crystal	space group	case	theory	remark	total magnetic moment per atom [μB/atom]	observed
hexagonal Co6ZrNiGe5	P-6m2	-	rev-vdW-DF2	-	0.0	-
spinel copper(II) gallate	-	-	LDA	not the ground state	0.0	-
monoclinic YV2O6	C2	-	PBE+U	-	0.1	-
monoclinic hexavanadium tridecaoxide	C2/m	-	PBE	-	0.2	-
CoCu3	Cmmm	+3% uniaxial strain along [100], other dimensions held	PBE	-	0.3	-
Co2Ni2Cu	R3m	+1.5% biaxial strain in the (0001) plane	PBEsol	-	0.9	-
cubic EuAu2Sn	Fm-3m	under biaxial strain of -1.2% in the (110) plane	PBEsol	-	1.7	-
L12 Pd3Mn	Pm-3m	-	PBEsol	-	1.1	-
monoclinic Ca2Mn3O8	C2/m	-	PBEsol	-	0.7	-
tetragonal Fe5PtNi4	P4/mmm	strained +5.4% in shear between [100] and [001]	PBE	-	1.6	-
Sr2SnFeO6	Fm-3m	-	LDA	-	0.4	-
Mn2NiMoO6	R3	-	PBE+U	-	0.2	-
tetragonal TiWAl2Co2	P-4m2	-	AM05	-	0.0	-
EuMg2Sb2	P-3m1	on the lattice of CaMg2Sb2	WC	-	1.4	unstrained EuMg2Sb2 (trigonal CaAl2Si2-type, P-3m1): saturation moment per atom = 1.4 μB (single crystal, in a saturating field, 1.8 K, isothermal magnetization up to 5.5 T)
infinite-layer CaCoO2	P4/mmm	-	LDA	-	0.5	-
CrN	I4/mmm	-1% biaxial strain in the (001) plane	LDA	-	0.0	-
rhombohedral Bi2FeGaO6	R3	-	LDA+U	-	0.5	-
Fe5Co4Ni	Cmmm	-	PBE	-	2.1	Fe5Co4Ni (alloy, Im-3m): saturation moment per atom = 2.126 μB (300 K, VSM saturation at room temperature)
rhombohedral KNiP3O9	R3	-	HSE06	-	0.1	-
VSnTe4	P2/m	-	PBE+D3(BJ)	-	0.1	-
cubic manganese diselenide	Pa-3	-	revPBE	-	0.4	MnSe2 (P-3m1): saturation moment per atom = 1.3 μB (monolayer, film, approximate, MBE-grown on GaSe-seeded GaAs)
monoclinic Hf2VN3	P21/m	ferromagnetic order	revTPSS	-	0.2	-
CuAu-I-type MnPd	-	-	rSCAN	-	0.0	-
Rb2NaFeF5	P4/mbm	-	r²SCAN	-	0.4	-